First-principles data

compound; space group; system; experiment; functional; remark; result
Zn2ZrSc; Fm-3m; (110) surface plane, 7.0 Å thick film; -; r2SCAN+SOC; -; E_surf 1.58 J/m^2
In2Au3Sb; Cmcm; (010) surface plane, 7.4 Å thick film; -; r²SCAN; -; work function φ 4.28 eV
Ir8Cr; I4/mmm; Zn-on-Ir substitution (next to 1 Cr and 11 Ir), 1/24 substitution; -; r²SCAN; -; density of electronic states g(E) within roughly 0.4 eV on either side of the Fermi level 0.863 states/eV per atom
CaZnOS; P63mc; -; band gap = 4.27 eV (powder, diffuse reflectance); HSEsol; -; theoretical direct band gap 3.826 eV
V2Sc; I4/mmm; (110) surface plane, 4.5 Å thick film; -; GGA-PBEsol; -; work function φ 2.85 eV
Ir2HfSc; P4/mmm; Ta-on-Sc substitution, 1/8 substitution; -; HSE; -; energy of substitution 1.86 eV
CaBa3O4; Pm-3m; -; -; SCAN+rVV10; -; electron effective mass 0.52 m₀
BiCaKI6; P312; -; -; r²SCAN; -; enthalpy of formation -1.39 eV atom⁻¹
NbSe2; P6_3/mmc; -; -; rev-vdW-DF2; -; density of electronic states g(E) within roughly 0.4 eV on either side of the Fermi level 0.621 states/eV per atom
Ga4Ir2Mn; C2/m; -; -; GGA-PBEsol; -; "a 7.317 Å; b 4.219 Å; c-axis lattice parameter 7.164 Å; crystal density 11.47 g/cm^3; average nearest-neighbor distance 2.522 Å; average distance from Mn to its 14 nearest neighbors 2.758 Å"
Au2Sr2Sb; P4/mbm; -; -; LDA; -; density of electronic states g(E) within roughly 0.4 eV on either side of the Fermi level 0.426 states/eV per atom
RhCa2N2; I4/mmm; (001) surface plane, 12.2 Å thick film; -; LDA; -; density of electronic states g(E) within roughly 0.2 eV on either side of the Fermi level 0.750 states/eV per atom
Pd3Mg2As2; C2/m; neutral vacant As site, 28-atom cell, μi = μi(pure element); -; GGA-PBEsol; -; formation energy 1.29 eV
ZnHgSeTe; P3m1; -; -; Stillinger-Weber (force field); -; lowest zone-center optical phonon frequency (negative if imaginary) 33.61 cm-1
MoGaO4F; P4/nmm; -; -; GGA-PBEsol; -; incompressibility 102 GPa
AlZnTi2; P4/mmm; neutral C at an interstitial site, 32-atom host supercell; -; WC; doubtful: the average over energy may be far from the value at the Fermi level itself, and can even change the other way; density of electronic states g(E) within roughly 0.4 eV on either side of the Fermi level 0.870 states/eV per atom